Calculated properties

Experiment gives unstrained Hf3N4 (I-43d) a band gap of 2.05 eV (soft X-ray absorption and emission spectroscopy). Within HSE06, cubic trihafnium tetranitride [I-43d] (+3% uniaxial strain along [110]) is found to have a computed smallest direct gap of 1.928 eV, an energy relative to the unstrained cell of 7.527 meV/atom and a uniaxial stress, positive in tension of 6.443 GPa.
MgPbSSe [C2/m] was studied in HSE06, where its lattice constant a equals 13.68 Å, its lattice constant b equals 4.008 Å, its lattice constant c equals 6.908 Å, its density equals 6.089 g/cm³, its mean distance to the nearest neighbour equals 2.758 Å and its β of the conventional cell equals 99.33 °.
Within HSE06, magnesium mercury telluride (Mg3HgTe4) [P-43m] is found to have a computed band gap of 1.95 eV.
2H-WSe2 [P63/mmc] (+2.25% biaxial strain in the (0001) plane, other dimensions held) was studied in r2SCAN+D3(BJ), where its mean distance to the nearest neighbour equals 2.547 Å, its shortest distance from Se to its first shell of neighbours equals 2.547 Å and its longest distance from Se to its first shell of neighbours equals 2.547 Å.